tantalum(IV) sulfide, atomically thin sheet, in-plane uniaxial ε = -1.2%, ⊥ shortest lattice translation by LDA → calculated band gap 0.00 eV
GeSe2 [I-42d], -1.5% biaxial strain in the (110) plane by LDA (remark: doubtful: it relaxed to a cell whose proportions differ from the given one's by over 8%) → calculated band gap 1.13 eV; vs lab value: unstrained GeSe2 (amorphous): optical gap = 2.25 eV
CaIrO3-type magnesium metagermanate, (001)-plane biaxial strain: +1%, cell clamped out of plane by HSE06 → calculated band gap 4.48 eV; vs lab value: unstrained MgGeO3 (Pbca): optical gap = 5.68 eV (polycrystal, 295 K, diffuse reflectance)
CsCl-type scandium monoantimonide by PBEsol → calculated band gap 0.00 eV
tetragonal Cs2GeCl5Br [I4mm], [001] axis strained uniaxially by +1.5% by r2SCAN → calculated band gap 2.23 eV
Zr3VCN3 [P4/mmm], on the lattice of Zr3HfCN3 by PBEsol → calculated band gap 0.00 eV
trigonal Si6C5Sn [P3m1], pressurized to 1 GPa by rev-vdW-DF2 → calculated band gap 0.00 eV
monoclinic Cu2SiS3, -1.5% (001) biaxial strain by HSE06 → calculated band gap 2.49 eV; vs lab value: unstrained Cu2SiS3 (Cc): band gap = 2.56 eV (powder)
BaYRe4P4 [P4/mmm], at 3 GPa by HSE06 → calculated band gap 0.00 eV
Lu2Si2Se7 [C2/m] by LDA → calculated band gap 0.44 eV
orthorhombic CdCu2GeS2Te2 [Ama2] by vdW-DF2 → calculated band gap 0.00 eV
orthorhombic iron cobalt nickel germanide (Fe2CoNiGe8) [Immm], +1.6% (010) biaxial strain by HSE06 → calculated band gap 0.00 eV
orthorhombic zirconium aluminum nitride (Zr3AlN) [Cmcm], uniaxial [001] strain of +3%, laterally clamped by HSE06 → calculated band gap 0.00 eV
tetragonal strontium rhodium cobalt silicide (Sr2RhCoSi2) [P-4m2], +3.6% (001) biaxial strain by TM → calculated band gap 0.00 eV
C2N2S3 [Pnma], at 2 GPa by HSE12s → calculated band gap 3.63 eV
monoclinic intermetallic Cu4AgSn [C2] by TM → calculated band gap 0.00 eV
orthorhombic MoW3Se6Te2 [Pmm2], +2.25% [010]/[001] shear strain by optB88-vdW → calculated band gap 0.84 eV
cubic intermetallic TiGa7 [Fm-3m], -1% (001) biaxial strain by PBEsol+SOC → calculated band gap 0.00 eV
Ca2RuO4 [I4/mmm] by PBEsol → calculated band gap 0.00 eV
tetragonal Sn4SSe2Te [P4/mmm], keeping the Ge4SSe2Te lattice by HISS → calculated band gap 0.00 eV
tetragonal calcium gold copper arsenide (Ca2AuCu4As3) [P-4m2] by r2SCAN → calculated band gap 0.00 eV
inverse perovskite InTi3N, +2.4% (111) biaxial strain by HSEsol → calculated band gap 0.00 eV
rutile-type zirconium oxide [P42/mnm] by HSE06 → calculated band gap 5.26 eV; vs lab value: ZrO2 (phase not stated): band gap = 5.8 eV (indirect)
MgHg5Te6 [P3m1], +1.5% uniaxial strain along [11-20] by HSE06 → calculated band gap 0.20 eV